crystal	space group	system	experimental value	method	remark	result
ordered AlAs$_{0.5}$P$_{0.5}$	P-4m2	point defect Ge$_\text{Al}$, 1 of 16 replaced	-	revPBE+D3(BJ)	doubtful: it includes the strain energy of another functional's geometry	substitution energy 1.8 eV
Nb$_{2}$AlN$_{3}$	C2/m	-	-	PBEsol	-	shortest distance between two atoms 2.011 Å
MgHg$_{2}$	I4/mmm	-	a = 3.83, c = 8.78 Å (C11, CaC2 type)	PBE	-	lattice constant a 3.910 Å; lattice constant c 8.955 Å; density 10.32 g/cm³; mean distance to the nearest neighbour 2.985 Å; shortest distance between two atoms 2.985 Å
Cs$_{5}$RbCl$_{6}$	P-3m1	point defect I$_\text{Cl}$ (site 3 of 3), 1 of 18 replaced	-	r2SCAN+D4	doubtful: it includes the strain energy of another functional's geometry	substitution energy 0.9 eV
Ca$_{6}$N$_{2}$BiSb	Fm-3m	-	-	PBE	-	energy of formation -1.1 eV/atom
Ga$_{2}$InN$_{3}$	P-3m1	point defect Pb$_\text{In}$, 1 of 4 replaced	-	PBE	-	calculated gap between filled and empty levels 0.000 eV
AlNbN$_{2}$Br$_{2}$	Pm	ultrathin sheet, thickness of 2 layers	-	vdW-DF-cx	doubtful	electron affinity 4.6 eV
RbCd$_{4}$As$_{3}$	R-3m	-	volume 26.70 Å³/atom (200 K, diffraction)	SevenNet-l3i5 (machine-learned potential)	-	volume 28 Å³/atom
AlV$_{2}$Re	Fm-3m	-	-	WC	doubtful: it includes the strain energy of another functional's geometry	energy of mixing from AlRe3 and AlV3 in the Fm-3m structure -145.1 meV/atom
TaWMo$_{2}$Se$_{8}$	P-6m2	neutral point defect H$_\text{i}$, supercell size: 36 atoms, reference: pure elements	-	PET-OMat-S (machine-learned potential)	doubtful: it includes the strain energy of another functional's geometry	defect formation energy 0.6 eV
MgGeN$_{2}$	P3m1	neutral point defect Ge$_\text{Mg}$, calculated in a cell of 36 atoms	MgGeN2 (Pna21): band gap 4.28 eV (film, optical transmittance)	PBEsol	-	calculated gap between filled and empty levels 0.000 eV; calculated widest gap near the Fermi level 0.251 eV
ordered Ge$_{0.5}$Si$_{2.5}$N$_{4}$	Pm	point defect Ga$_\text{Si}$ (site 4 of 5), 20% Ga doping	-	HSE06	-	calculated widest gap near the Fermi level 4.113 eV; calculated gap between filled and empty levels 0.000 eV; net spin moment of the cell 0.999 μB; largest spin moment on one atom 0.450 μB
MgWO$_{4}$	I4$_{1}$/amd	(110) face, film thickness 7.1 Å	bulk MgWO4 (wolframite, monoclinic, P2/c): band gap 4.06 eV	PBE0@PBE	-	calculated smallest direct gap 6.280 eV
Rh$_{2}$CdPb$_{3}$	Fmm2	-	-	PBE	-	volume 22 Å³/atom
ordered Ga$_{0.8}$Al$_{0.2}$P	Imm2	(010) face, film thickness 9.7 Å	-	SCAN	doubtful: it includes the strain energy of another functional's geometry	surface energy 0.9 J/m2
Mg$_{2}$ZnO$_{3}$	I4/mmm	(001) face, film thickness 6.3 Å	-	PBE	-	calculated smallest direct gap 3.095 eV
Cu$_{4}$Al$_{3}$	R-3m	(11-20) face, film thickness 4.0 Å	-	RPBE	doubtful: it includes the strain energy of another functional's geometry	surface energy 1.2 J/m2
ZnWO4	P2/c	-	-	HSE06@PBE	-	calculated smallest direct gap 4.768 eV
Ge$_{2}$SiN$_{4}$	Pm	point defect C$_\text{N}$ (site 3 of 8), 1 of 16 replaced	-	PBEsol	-	lattice constant a 7.947 Å; lattice constant b 3.040 Å; lattice constant c 7.907 Å; mean distance from the doped site to its 3 nearest neighbours 1.868 Å; change in volume per atom 1.028 %
ordered Mg$_{0.2}$Zn$_{0.8}$S$_{0.2}$Se$_{0.8}$	R3m	(11-20) face, film thickness 4.0 Å	-	HSE06	-	ionization energy 6.5 eV
ordered PtSe$_{0.25}$S$_{0.75}$Te	-	ultrathin sheet	-	r2SCAN	doubtful	electron affinity 5.3 eV
ordered Sb$_{2}$S$_{1.5}$Te$_{1.5}$	Cm	-	-	PBE+D3	-	mean electron mass 0.26 m_e
Ge$_{5}$Si$_{2}$C$_{5}$	Pm	-	-	PET-OMat-S (machine-learned potential)	-	bulk modulus 138 GPa
SrF2	Pnma	(001) surface, 14.8 Å film	SrF2 (Fm-3m): ionisation energy 10.96 eV (printed as work function, counted from valence band top)	LDA	-	ionization energy 7.1 eV
zinc blende InP	F-43m	(110) face, film thickness 4.2 Å	ionisation energy 5.69 eV ((110) face, photoelectric threshold)	PBE	-	ionization energy 5.4 eV
ordered Sn$_{0.5}$Ge$_{0.25}$Si$_{0.25}$	P3m1	point defect Sb$_\text{Si}$ (next to 4 Sn), 1 of 8 replaced	-	r2SCAN	-	density of states within about 0.4 eV of the Fermi level 0.179 states/eV per atom
Ni$_{3}$Cd$_{2}$Sn$_{2}$	C2/m	(001) face, film thickness 14.7 Å	-	optB88-vdW	-	density of states within about 0.2 eV of the Fermi level 0.675 states/eV per atom
Hg3Sb2S2Cl8	C2/m	-	-	SevenNet-l3i5+D3(BJ) (machine-learned potential)	-	energy of formation -0.8 eV/atom
rock-salt VC	Fm-3m	(001) surface, 18.8 Å film	VC (Fm-3m): mean surface energy 1.35 J/m²	PBE	-	surface energy 1.2 J/m2
Pt$_{2}$CuAl$_{6}$	I4/mmm	-	-	PBE	-	volume 17 Å³/atom
LiAl	I4$_{1}$/amd	with -0.75% equibiaxial strain applied parallel to (001)	-	WC	doubtful: the k-mesh, or the interpolation on it, may be too coarse	density of states within about 0.4 eV of the Fermi level 0.166 states/eV per atom
hexagonal GeO$_{2}$	-	-	-	PBEsol	doubtful	mean distance to the nearest neighbour 1.769 Å; shortest distance between two atoms 1.769 Å